| Compound | Space group | Case | Theory | V/N [Å³/atom] | experimental value |
|---|---|---|---|---|---|
| rhombohedral ordered Ge0.5Sn0.5N | R-3m, #166 | - | GGA-PBE | 13.2 | - |
| θ-tantalum nitride | P-6m2, #187 | (0001) biaxial strain, ε = -1% | MACE-MPA-0 (machine-learned potential) | 10.7 | unstrained TaN (P-6m2): volume = 10.78 Å³/atom (diffraction) |